Formula & Symmetry & System & Theory & Remark & Result & experiment \\
\hline
tetragonal ordered In$_{0.25}$Sc$_{0.25}$Al$_{0.5}$N & No. 111 & - & DFT-PBE & - & ε(0) 10.9 & - \\
4H-silicon carbide & No. 186 & -1.6% biaxial strain in the (0001) plane & DFT-PBEsol & without LO-TO splitting & top zone-centre optical mode 923 cm⁻¹ & unstrained SiC (3C (zinc blende), F-43m): highest zone-centre phonon = 797.5 cm⁻¹ (292 K, FTIR reflectance) \\
MnFe2Co & Pmmm & - & SCAN & - & net magnetic moment μ 2.29 Bohr magnetons per atom & - \\
trigonal As2 Be2 Cu1 & No. 164 & - & DFT (LDA) & - & formation energy 0.06 eV atom⁻¹ & - \\